Ta11Cr (Cmmm), +1.6% biaxial strain in the (100) plane, other dimensions held by DFT-r2SCAN -> D(E) averaged from about 0.4 eV below to about 0.4 eV above EF 1.231 states/eV per atom, strain energy Es 12.03 meV atom⁻¹, mean in-plane stress σ∥ (positive = tensile) 6.609 GPa
Os2Fe4GaSn (Amm2, orthorhombic), +1.2% isotropic strain within the (010) plane by DFT-PBEsol -> mean atomic volume 13.5 Å³/atom
h-boron nitride by r2SCAN+rVV10 (remark: doubtful) -> orientationally averaged effective hole mass (harmonic average) 1.008 mₑ
Mg2InSbO6 (R3, rhombohedral) by optPBE-vdW -> elastic stiffness c33 239.4 GPa, elastic stiffness c44 74.96 GPa, Poisson's ratio (Voigt–Reuss–Hill average) 0.275, longitudinal wave speed cL in a polycrystal 6.797 km s⁻¹, shear sound speed (polycrystalline) 3.787 km s⁻¹, θD from elastic constants 554.0 K
SnGe2SSe2 (P3m1, trigonal) by DFT-PBEsol -> E_form -0.31 eV atom⁻¹
TaRuFeIn (F-43m, cubic) by HISS -> mean atomic volume 14.8 Å³/atom
SrCu2GeSb2 (P-3m1), -1% biaxial strain in the (0001) plane by DFT-r2SCAN -> lattice constant a 4.480 Å, lattice constant c 7.792 Å, density ρ 6.510 g/cc, average nearest-neighbor distance 2.798 Å, smallest first-neighbour distance of strontium 3.337 Å, first-shell Sr bond distance (max.) 3.896 Å
C22H32O4 (P-1, triclinic) by HSE06+D3(BJ) -> calculated minimum direct energy gap 4.061 eV
RhCo6Pt (P-6m2, hexagonal) by MACE-MPA-0 (machine-learned potential) -> E_form -0.03 eV atom⁻¹
Sc3HfCd4 (P4/mmm, tetragonal), in the Sc3HfZn4 lattice by DFT-PBEsol -> Hill-averaged shear modulus GH 45.56 GPa, VRH-averaged elastic modulus E 125.0 GPa, elastic stiffness c11 180.2 GPa, elastic stiffness c12 151.6 GPa, elastic stiffness c13 154.7 GPa, elastic stiffness c33 176.3 GPa
Ru3Co2 (I4/mmm), -1.2% uniaxial strain along [001] by DFT (LDA) (remark: doubtful) -> net magnetic moment μ 0.38 Bohr magnetons per atom
Be2Zn3S3Te2 (R3m) by r2SCAN+rVV10 -> E_form -0.71 eV atom⁻¹
VTi4S6Se4 (P3m1), on the lattice of VSn4S6Se4 by r2SCAN+rVV10 -> net magnetic moment μ 0.07 Bohr magnetons per atom
SrBi2O4 (C2/m, monoclinic) by DFT (LDA) -> electron effective mass 0.44 mₑ
HfZr7B4N4 (Cm) by PET-OMat-S (machine-learned potential) -> mean atomic volume 12.9 Å³/atom
tungstenite (tungsten disulphide) (P63/mmc, hexagonal), applied [11-20]–[1-100] shear of +1.2% by DD-RSH-CAM -> calculated band gap 1.70 eV; vs experiment: unstrained WS2 (P63/mmc): band gap = 1.35 eV (indirect, bulk)
scandium orthoaluminate (P21/m, monoclinic) by WC (remark: doubtful: it includes the strain energy of another functional's geometry) -> E_form -3.34 eV atom⁻¹
K6AsBi (P-6m2, hexagonal), -1% isotropic strain within the (10-10) plane by SCAN+rVV10 -> mean atomic volume 39.8 Å³/atom
SrCaCo4O4 (I422, tetragonal) by r2SCAN+rVV10 -> net magnetic moment μ 0.81 Bohr magnetons per atom
indium(II) selenide (P41212, tetragonal) by DFT-PBEsol -> strong-absorption onset (α = 10 μm⁻¹) 1.786 eV, spectral reflectance at 589 nm 41.30 %, index of refraction n for 589 nm light 3.975, absorption index k at 589 nm 1.530, index of refraction n for 193 nm light 1.344, absorption index k at 193 nm 1.635
C4H4Cl2HgN2O (P21/c) by rVV10 -> mean atomic volume 13.2 Å³/atom; vs experiment: volume = 13.60 Å³/atom (295 K, diffraction)
MgSn2As2 (Cmc21, orthorhombic) by DFT-r2SCAN (remark: doubtful: it includes the strain energy of another functional's geometry) -> E_form -0.10 eV atom⁻¹
CuAlTe2 (P42/m) by HLE17 -> electron effective mass 0.66 mₑ
CrGa (Fd-3m), on the lattice of CrAl by DFT-r2SCAN -> average nearest-neighbor distance 2.615 Å, average Ga-site bond length (8 nearest neighbors) 2.615 Å